| Formula | Space group | Case | measured | Theory | Remark | Result |
|---|---|---|---|---|---|---|
| K2Hg3Sn2S8 | C2 | - | K2Hg3Sn2S8 (Aea2): volume = 27.20 Å³/atom (293 K, diffraction) | GGA-PBEsol | - | mean atomic volume 27.5 Å³ per atom |
| SbNbTe4 | P-6m2 | at 2 GPa | - | PBE+D3(BJ) | - | volumetric change -5.522 % |
| 3R-tungsten disulfide | - | uniaxial [0001] strain of +2%, laterally clamped | - | PBE+D3(BJ) | - | electron effective mass m* 0.54 m_0 |
| Pd2Fe3 | I4/mmm | - | - | SevenNet-0 (machine-learned potential) | - | stiffness matrix element C44 148.1 GPa |
| AlBN2 | Pmmn | - | - | HSEsol | - | calculated minimum direct band gap 4.974 eV |
| Ag | Fm-3m | - | bulk modulus = 101 GPa (fcc, 298 K) | DFT-LDA | - | bulk modulus B 139 GPa |
| CoNiSi4 | R-3m | +1% (10-10) biaxial strain | - | GGA-PBE | - | mean atomic volume 13.2 Å³ per atom |
| K2PdF4 | P4/mmm | - | - | GGA-PBEsol | - | bulk modulus B 24 GPa |
| ordered Mg0.5Zn0.5S0.5Se0.5 | P3m1 | - | - | PET-OMat-S (machine-learned potential) | - | mean atomic volume 23.4 Å³ per atom |
| ordered Ba0.5Ca0.5ZrO3 | Amm2 | - | - | BLYP | - | electron effective mass m* 0.86 m_0 |
| WNbCN | Pm | - | - | TPSS | doubtful: it includes the strain energy of another functional's geometry | ΔEf -0.33 eV/atom |
| Zr3NbC4 | R-3m | (0001) in-plane biaxial strain of +1%, no out-of-plane cell relaxation | - | GGA-PBE | - | mean nearest-neighbour distance 2.327 Å; smallest first-neighbour distance of niobium 2.290 Å; longest Nb–X distance (X = first-shell neighbor) 2.290 Å |
| Hg3S2Te | C2 | C2 ordering, 13% unlike pairs | - | DFT-LDA | - | energy per atom referenced to the C2-ordered phase with 27% unlike pairs -4.720 meV/atom |
| half-Heusler TaFeSb | - | uniaxial [110] strain of +3%, laterally clamped | unstrained TaFeSb (F-43m): band gap = 0.53 eV (room-temperature FTIR reflectance) | GW (G0W0 from PBE) | - | calculated band gap Eg 0.54 eV |
| selenium disulfide (SeS2) | C2 | +1% (010) biaxial strain | - | DFT-LDA | - | calculated band gap Eg 0.81 eV |
| ceria (CeO2) | Fm-3m | -2% uniaxial strain along [110] | - | PET-OMat-S (machine-learned potential) | - | frequency of the lowest Γ-point optical mode (negative values denote imaginary frequencies) 257.8 1/cm |
| Ga5AlN6 | Cm | - | - | GGA-PBE | - | ΔEf -0.75 eV/atom |
| PtSiCSn | R3m | at 16 gigapascals | - | rev-vdW-DF2 | - | volumetric change -8.636 % |
| Fe4Co5Ni | P4/mmm | under uniaxial strain of -1.5% in the [100] direction | - | GGA-PBEsol | - | magnetic moment per atom 1.97 μB per atom |
| Lu2O3 | R3m | - | - | r²SCAN | - | frequency of the lowest Γ-point optical mode (negative values denote imaginary frequencies) 77.78 1/cm |
| ordered Ta0.5Nb0.5As0.5P0.5 | Imm2 | -3% (001) biaxial strain | - | MACE-MPA-0 (machine-learned potential) | - | mean atomic volume 16.0 Å³ per atom |
| WRuCuAl | Pmmm | at 5 gigapascals | - | GGA-PBE | - | average DOS within approximately ±0.2 eV of the Fermi level 0.474 states/eV per atom; avg. Fermi velocity vF 5.047 10⁵ m/s |
| TiCuAl | P3m1 | - | - | GGA-PBE | - | stiffness matrix element C13 69.53 GPa; stiffness matrix element C33 221.3 GPa; stiffness matrix element C44 40.27 GPa |
| fluorite-type AuIn2 | - | - | - | LAK | - | average DOS within approximately ±0.2 eV of the Fermi level 0.353 states/eV per atom; avg. Fermi velocity vF 11.64 10⁵ m/s |